Computed values

Formula; Space group; System; Functional; Remark; Result; experiment
AlB5N4P2; P3m1; at 1 GPa; rev-vdW-DF2; -; volume 11 A^3/atom; -
Li-Pt-Al compound LiPtAl2; Fm-3m, #225; -; r²SCAN; -; wavenumber of the lowest-lying optical phonon at the Brillouin zone centre (negative if imaginary) 194.9 cm⁻¹; -
Na4Fe3ZnAs4; Pmm2; -; GGA-PBE; -; calculated energy gap 0.0 eV; -
SeS2; C2, #5; under 1 GPa; PBE+D3(BJ); doubtful; harmonic mean of the directional hole effective masses 0.475 mₑ; -
Pb2MoO5; C2/m; -1% uniaxial strain along [010]; LAK; -; average electron effective mass 1.02 mₑ; -
MgSiN2; R3m; -; PET-MAD-S 1.6 (machine-learned potential); without LO-TO splitting; highest Γ-point phonon frequency 1070 cm⁻¹; MgSiN2 (wurtzite-derived orthorhombic, Pna21): highest zone-centre phonon 1026 cm⁻¹ (powder, Raman)
Cu2SeTe; P-6m2, #187; ε_[0001] = -1.6%, uniaxial; GGA-PBEsol; -; "cell parameter a 4.021 Å; length of lattice vector c 5.142 Å; density 7.696 g/cm^3; average nearest-neighbor distance 2.576 Å; d_min(Te–first shell) 2.671 Å; longest Te–X distance (X = first-shell neighbor) 2.671 Å"; -
Y5LuTa2O14 (yttrium lutetium tantalum oxide); C2/m, #12; lattice fixed to that of LaY5Ta2O14; mBJ; -; harmonic mean of the directional hole effective masses 2.563 mₑ; -
Al2PAs; R3m, #160; biaxial ε∥ = +2.25%, (11-20) plane; GGA-PBE; -; calculated min. direct gap 1.882 eV; -
V9Zr; P-6m2; -; PET-MAD-S 1.6 (machine-learned potential); -; volume 15 A^3/atom; -
orthorhombic BaH2; -; -; MACE-MPA-0+D3(BJ) (machine-learned potential); -; volume 18 A^3/atom; volume 18.54 Å³/atom (diffraction)
HfNF; F-43m; -; GGA-PBEsol; -; "wavenumber of the lowest-lying optical phonon at the Brillouin zone centre (negative if imaginary) 249.6 cm⁻¹; one-third of the trace of the high-frequency dielectric tensor 6.139"; -
Co3Pt3Al2; Fmmm; no spin; WC; doubtful: it includes the strain energy of another functional's geometry; E − E(FM start) 63.59 meV per Co atom; -
WN (tungsten nitride); P63/mmc, #194; -; r²SCAN; -; DOS within ~0.2 eV of EF 0.310 states/eV per atom; -
HfSe2 (hafnium selenide); -; nanosheet, biaxially strained in plane by +0.8%; HSE06@PBE; -; calculated min. direct gap 2.434 eV; -
BaSrTi2O6 (barium strontium titanium oxide); Amm2, #38; -; r²SCAN; doubtful; harmonic mean of the directional hole effective masses 1.237 mₑ; -
YGe2 (yttrium germanide); P6/mmm, #191; -; revTPSS; doubtful: it includes the strain energy of another functional's geometry; ΔHf -0.6 eV atom⁻¹; -
Ti3N2O3; Cm; -0.5% biaxial strain in the (010) plane; PET-OMAD-S (machine-learned potential); -; volume 11 A^3/atom; -
Zr2Si3C3Sn2; R3m; -; rev-vdW-DF2; -; ΔHf 0.2 eV atom⁻¹; -
α-Si3N4; -; -; GLLB-SC; -; harmonic mean of the directional hole effective masses 1.488 mₑ; -
TaNb3O8 (tantalum niobium oxide); Pmmm, #47; biaxial ε∥ = +1%, (010) plane; SevenNet-0 (machine-learned potential); -; volume 12 A^3/atom; -
Al8P3As5; Cm, #8; Cm ordering, 50% unlike pairs; PET-MAD-S 1.6 (machine-learned potential); -; ΔHf -0.7 eV atom⁻¹; -
GaInNAs; P3m1, #156; -; MACE-MPA-0 (machine-learned potential); without LO-TO splitting; highest Γ-point phonon frequency 544 cm⁻¹; -
AgCs2SbI6; P4/mmm, #123; ε_biax = +3.6% in the (100) plane, all other strains zero; GGA-PBEsol; doubtful; strain energy per atom 13.52 meV atom⁻¹; -
CsRbO; F-43m; -1.5% biaxial strain in the (001) plane; SevenNet-l3i5 (machine-learned potential); -; "strain energy per atom 2.536 meV atom⁻¹; direction-averaged in-plane stress σip (positive for tension) -0.958 GPa"; -
K-Rb-Au compound KRbAu2; Fm-3m, #225; ε_biax = -2.4% in the (001) plane, all other strains zero; PBEsol+D3; without LO-TO splitting; highest Γ-point phonon frequency 158 cm⁻¹; -
Ru-Cu-Co compound RuCuCo; P3m1, #156; -; MACE-MPA-0 (machine-learned potential); -; "elastic constant C44 76.53 GPa; highest zone-center phonon frequency of the computed cell 225.9 cm⁻¹"; -
t-ZrO2; -; -; optB88-vdW; -; calculated energy gap 4.0 eV; band gap 5.8 eV (tetragonal)
zinc-blende HgSe; -; biaxial ε∥ = +2.4%, (001) plane; Stillinger-Weber (force field); -; "strain energy per atom 6.030 meV atom⁻¹; direction-averaged in-plane stress σip (positive for tension) 1.406 GPa"; -
VOsGe; Cm; -; GGA-PBE; -; ΔHf -0.1 eV atom⁻¹; -
Zr3SnS8 (zirconium tin sulfide); Imm2, #44; lattice fixed to that of Mo3SnS8; optB86b-vdW; -; calculated energy gap 0.0 eV; -
SnO2; P63/mmc; -; PW91; -; volume 31 A^3/atom; SnO2 (P42/mnm): volume 11.91 Å³/atom (diffraction)